At the PBEsol level, a (11-20) slab of SrAlGe (about 11 Å thick (on the ordered crystal's own axes)) shows a work function of 3.79 eV.

At the rev-vdW-DF2 level, orthorhombic VCrO2Cl2 [Pmm2] shows an energy of formation of -1.84 eV per atom.

According to PBE+D3(BJ), a 2D slab of rhombohedral ScSbSe2Te [R3m] (3 layers) (remark: doubtful) has a work function of 6.07 eV.

According to PBEsol, a neutral C interstitial defect in tetragonal RuCuAl4 [I422] (24-atom cell) has a largest shift of a host atom of 0.263 Å.

According to PBEsol, rhombohedral Cd2TiSnO6 [R3] has a volume of 12.4 Å³ per atom.

According to MACE-MPA-0 (machine-learned potential), rock-salt NbC has a volume of 11.4 Å³ per atom. Measurements on it find a volume of 11.16 Å³/atom (diffraction).

According to PBE, a monoclinic TaNbO5(010) slab [P21/m] (3.8 Å film) (remark: doubtful: it includes the strain energy of another functional's geometry) has a surface energy of 0.51 J/m².

At the AM05 level, the (010) facet of alumotantite (AlTaO4) (5.6 Å film) shows an ionization potential of 7.43 eV.

According to HSE06@PBE, a neutral S vacancy (site 1 of 2) in rhombohedral InS [R3m] (28-atom cell) has a theoretical widest gap near the Fermi level of 1.498 eV and a theoretical gap between filled and empty levels of 1.498 eV. Measurements on undoped InS (β, orthorhombic, Pnnm) find a band gap of 2.07 eV (indirect).

At the PBE level, cubic AlGa3P4 [P-43m] shows an energy of formation of -0.47 eV per atom.

At the PBE level, a FeB-type MnB(001) slab [Pnma] (8.2 Å film) shows a work function of 4.78 eV.

According to PBE, orthorhombic MoReS2Te2 [Imm2] has a lattice constant a of 7.067 Å, a lattice constant b of 7.366 Å and a lattice constant c of 10.33 Å.

According to RPBE, HfTiSn2O8 [Imm2] has a hole mass (harmonic mean over directions) of 1.883 m_e and an energy of mixing from HfTi3O8 and HfSn3O8 in the Immm structure of 26.21 meV/atom.

At the PBE+D4 level, a neutral Cl antisite on the As site in trigonal Ca2AsCl [P3m1] (under +1.5% of biaxial strain in the (0001) plane (on the ordered crystal's own axes), 36-atom cell) (remark: doubtful) shows a net spin moment of the cell of 0.000 μB.

According to r²SCAN, an orthorhombic BaS2(001) slab [Cmcm] (15.0 Å film) has an ionization potential of 3.92 eV.

At the r2SCAN+D3(BJ) level, trigonal Se shows a lattice constant a of 4.323 Å, a lattice constant c of 5.024 Å, a density of 4.839 g/cm³, a mean distance to the nearest neighbour of 2.383 Å and a mean distance from Se to its 2 nearest neighbours of 2.383 Å. Experiment gives it a = 4.35, c = 4.95 Å (286 K) and a density of 4.79 g/cm³ (α, blue, hexagonal, 293 K).

At the PBE level, B replacing Si in hexagonal Ge3Si3N8 [P-6] (1 in 6) shows a lattice constant a of 7.856 Å, a lattice constant c of 2.998 Å, a mean distance from the doped site to its 4 nearest neighbours of 1.623 Å and a change in volume per atom of -2.373 %.

According to MACE-MPA-0 (machine-learned potential), Si3Ge2Sn [P3m1] has an elastic constant C44 of 28.75 GPa.

At the PBE level, a (010) slab of Ga2AlNP2 (about 7 Å thick (on the ordered crystal's own axes), with As for the outermost P) shows an electron affinity of 3.69 eV.

At the PBEsol level, Ag3NbTeS3 [R3m] shows a transverse speed of sound in a polycrystal of 1.694 km/s and an elastic Debye temperature of 187.7 K.

According to LDA, a neutral S-on-Se antisite in Zn2SSe [R3m] (28-atom cell, from the pure elements) (remark: doubtful: it includes the strain energy of another functional's geometry) has a defect formation energy of -0.62 eV.

At the LAK level, orthorhombic SiP [Cmc21] (remark: doubtful) shows a mean electron mass of 0.43 electron masses.

At the HSE06@PBE level, a rhombohedral SrPbF4(11-20) slab [R-3m] (4.2 Å film) shows a theoretical smallest direct gap of 6.673 eV.

At the PBEsol level, a neutral Sr vacancy in Sr2ZrTiO6 [I4/m] (30-atom cell) shows a mean outward shift of the defect site's first shell of neighbours of 0.071 Å and a largest shift of a host atom of 0.296 Å.